Simulation summary

r2SCAN meta-GGA predicts that AcMnSi in P6$_3$/mmc has a volume of 25.4 Å^3/atom.

DFT (PBE) gives Mn$_2$Au in I4/mmm a volume of 15.1 Å^3/atom. As measured, it has a volume of 15.76 Å³/atom (diffraction).

r2SCAN+rVV10 gives RbGaRh$_2$Se$_6$ in C2/m a volume of 27.4 Å^3/atom.

HSE06 hybrid DFT gives Al(SO$_4$)F in C2/c a volume of 11.0 Å^3/atom.

HSEsol predicts that Cs$_2$AgInBr$_6$ in I$\bar{4}$2m has a volume of 42.7 Å^3/atom.

r2SCAN+U predicts that TbMnWO6 in P21 has a volume of 12.3 Å^3/atom.

r2SCAN meta-GGA predicts that Sr2HfGeO6 in I4/m has a volume of 12.3 Å^3/atom.

r2SCAN meta-GGA gives As in P-3m1 a volume of 27.4 Å^3/atom. Experimentally, As (R-3m) has a volume of 21.53 Å³/atom (diffraction).

DFT (PBE) gives SrFe$_2$As$_2$ in I4/mmm a volume of 18.9 Å^3/atom. As measured, SrFe2As2 (I4/mmm) has a volume of 19.04 Å³/atom (diffraction).

r2SCAN+U+rVV10 gives CrAsO3 in P-31c a volume of 12.9 Å^3/atom.

r2SCAN meta-GGA gives W3CP in Cmcm a volume of 12.8 Å^3/atom.

r2SCAN meta-GGA predicts that Ca$_3$Rh$_2$Be$_2$Si$_4$ in Immm has a volume of 17.7 Å^3/atom.

r2SCAN+U gives Ba3Fe4MoO12 in P1 a volume of 16.7 Å^3/atom.

r2SCAN meta-GGA predicts that Na$_2$ZnCl$_4$ in Fd$\bar{3}$m has a volume of 23.3 Å^3/atom.

r2SCAN meta-GGA gives rock-salt LaSb a volume of 35.3 Å^3/atom. In experiments on it, the volume is 34.35 Å³/atom (diffraction).

HSEsol predicts that Cs$_2$HgPdI$_6$ in I4/mmm has a volume of 41.2 Å^3/atom.